First-principles data

| Crystal | Space group | Case | measured | Functional | Remark | Result |
|---|---|---|---|---|---|---|
| FrCdCl₃ | #221 | +0.75% shear strain between [110] and [001] | - | PBEsol | - | E(ε) − E(0) 0.065 meV atom⁻¹; shear stress component 0.108 GPa |
| ordered Si₀.₅Ge₀.₅ | #38 | +4.5% shear strain between [100] and [001] | Si0.5Ge0.5 (diamond-type random alloy, Fd-3m): highest zone-centre phonon 490 cm⁻¹ (film, 300 K, Raman scattering) | Tersoff (force field) | without LO-TO splitting | maximum zone-center phonon frequency (no LO-TO splitting) 505 cm⁻¹ |
| Zr₂SSeTe₂ | #156 | -3% biaxial strain in the (0001) plane | - | HSE06 | - | calculated band gap 0.00 eV |
| L21 TiPd₂In | - | - | - | HISS | - | cell volume per atom 16.2 Å^3/atom |